First-principles data

| compound | space group | case | expt. | method | atomic volume [Å^3/atom] |
|---|---|---|---|---|---|
| α-Ga4GeO8 | - | under an applied pressure of 12 GPa | Ga4GeO8 (C2/m) at ambient pressure: volume = 10.84 Å³/atom (diffraction) | PBE | 10.4 |
| Ta2NbSi6 | C222 | at 2.5 GPa | - | PBE | 14.5 |
| 4H-GeC | - | biaxially strained by +2% in the (0001) plane | - | GFN1-xTB (tight binding) | 12.8 |
| Zr5CN4 | C2/m, monoclinic | biaxially strained by -0.8% in the (100) plane | - | PBEsol | 11.9 |
| ordered Ga0.25Al0.75As | P-3m1, trigonal | biaxially strained by -2.4% in the (11-20) plane | - | PBEsol | 18.0 |
| SnMoSe2Te2 | P-6m2, hexagonal | - | - | optB88-vdW | 26.7 |
| In2NiSn | Fm-3m, cubic | - | - | PBEsol | 20.6 |
| Fe3Co2Pt | P-3m1, trigonal | - | - | PBEsol | 12.0 |
| TiP | Fm-3m, cubic | - | - | MACE-MPA-0 (machine-learned potential) | 15.0 |
| HfZr2NbO8 | Pmm2, orthorhombic | biaxially strained by +3.6% in the (001) plane | - | PBE | 11.9 |
| TaAs | I41md | - | - | PBEsol | 17.1 |
| Li12CrMoN8 | P-4m2, tetragonal | - | - | PET-OMat-S (machine-learned potential) | 9.6 |
| MnFePdNi5 | P4/mmm, tetragonal | biaxially strained by -2.25% in the (001) plane | - | PBEsol | 11.1 |
| ScZrPt4 | F-43m, cubic | - | - | PET-OMat-S (machine-learned potential) | 17.6 |
| Y2PdInSn4 | P4/mmm, tetragonal | ε_[110] = +1.5%, uniaxial | - | PET-OMat-S (machine-learned potential) | 24.2 |
| Mg3CdZn2O6 | Cm | - | - | SevenNet-0 (machine-learned potential) | 13.0 |